First-principles data

crystal & symmetry & case & experiment & theory & work function [eV] \\
\hline
(210) Fe1 Ga1 Mn1 surface & Pnma & - & - & DFT (r2SCAN) & 4.52 \\
Ba2Rh3Sn5 & Ibam & (101) surface & - & DFT (r2SCAN) & 3.44 \\
LaTe3 & Cmcm & (010) surface & LaTe3 (Cmcm): work function 4.7 eV (film, 20 nm, (010) face, Kelvin probe force microscopy immediately after exfoliation) & r²SCAN+rVV10 & 5.21 \\
(102) C2 Mo1 Y1 surface & Pnma & - & - & DFT (r2SCAN) & 3.26 \\
MnFeCo2 & Fm-3m & (210) surface & - & DFT (r2SCAN) & 4.12 \\
(0001) Ag1 Mg4 Rh3 surface & R3̄m & - & - & DFT (r2SCAN) & 3.90 \\
Y3Cu & Pnma & (101) surface & - & DFT (r2SCAN) & 3.08 \\
(301) Ag4 Au4 Pd1 surface & I4/mmm & - & - & DFT (r2SCAN) & 4.79 \\
(112̄2) Sn3 Zn1 Zr5 surface & P6₃/mcm & - & - & DFT (r2SCAN) & 3.92 \\
Tb3CoNi & C2/m & (10-1) surface & - & DFT (r2SCAN) & 2.61 \\
(101) Au3 La1 Sr1 surface & Cmcm & - & - & DFT (PBEsol) & 2.96 \\
TiWP2 & P-3m1 & (10-10) surface & - & DFT (r2SCAN) & 4.64 \\
Ta2V2C3 & C2/m & (101) surface & - & DFT (r2SCAN) & 3.60 \\
ScPd2B & P6222 & (11-24) surface & - & DFT (r2SCAN) & 4.08 \\
(201) Se4 Zr3 surface & Cmmm & - & - & DFT (r2SCAN) & 3.68 \\
(011̄5) Al3 Fe1 Lu2 surface & R3̄m & - & - & DFT (r2SCAN) & 3.72 \\
(110) Hf1 Mo1 V1 surface & Imma & - & - & DFT (r2SCAN) & 3.67 \\
(101) Co1 Cu1 La3 surface & P1̄ & without spin polarization & - & DFT (r2SCAN) & 2.65 \\
(100) Ga1 Ni1 Ta4 surface & P4/mcc & without spin polarization & - & DFT (r2SCAN) & 4.33 \\
(221) Cu1 Mn1 Ti2 surface & Fm3̄m & without spin polarization & - & DFT (r2SCAN) & 3.75 \\
(100) Mn1 Nb8 surface & I4/mmm & - & - & DFT (r2SCAN) & 3.71 \\
(101̄0) Al3 Tc1 Zr2 surface & P6₃/mmc & - & - & DFT (r2SCAN) & 3.63 \\
tantalum monoboride (TaB) & Cmcm & (130) surface plane & TaB (Cmcm): work function 2.9 eV & DFT (PBEsol) & 4.71 \\
(210) cubic perovskite BaNbO₃ surface & Pm3̄m & - & - & DFT (r2SCAN) & 2.13 \\